DFT results

- NaAgTlPO₄ in I-4: WC direction-averaged hole mass m_h (harmonic mean) 2.012 mₑ
- Ti₂Mo₂C₃N in R-3m: HSE06 (remark: without LO-TO splitting) top zone-centre optical mode 724 cm^-1
- Sc₃In₃HfSe₈ in R-3m: BEEF-vdW ΔE_f -1.24 eV atom⁻¹
- Ba₆MgLi in I4/mmm: PET-OMat-S (machine-learned potential) average volume per atom 53.3 A^3/atom
- LaYH₂I₄ in C2/m, using the LaScH₂I₄ cell parameters: rVV10 calculated direct band gap 2.799 eV
- tellurium monoiodide (TeI) in P-1: rev-vdW-DF2 (remark: doubtful: it relaxed to a cell whose proportions differ from the given one's by over 8%) average volume per atom 38.6 A^3/atom [measured: TeI (C2/m): volume = 37.97 Å³/atom (diffraction)]
- Cu8Sn in I4/mmm: PBEsol incompressibility 150 GPa
- CTe2 in P42/mnm, at 1.5 GPa: MS2 (remark: doubtful: the gap is so narrow that the bands may be inverted) average electron effective mass 0.49 mₑ
- Co4NiCu in P-6: EAM (force field) (remark: without LO-TO splitting) top zone-centre optical mode 311 cm^-1
- Y₆RuO₁₂ in R-3: PBEsol near-Fermi-level density of states (DOS, window half-width ≈ 0.4 eV) 0.246 states/eV per atom, spin polarization near E_F 80.17 %, maximum spin magnetic moment on a single atom 1.317 Bohr magnetons
- zirconium triselenide (ZrSe₃) in P2₁/m, biaxial ε_∥ = +3%, (001) plane: GFN1-xTB (tight binding) strain energy per atom 13.52 meV/atom, mean in-plane stress (negative in compression) 3.093 GPa
- Sr₂LaWO₆ in C2/m, biaxial ε_∥ = +0.5%, (001) plane: r2SCAN longest W–X distance (X = first-shell neighbor) 1.980 Å, perpendicular strain ε_⊥ along the (001) normal -0.527 %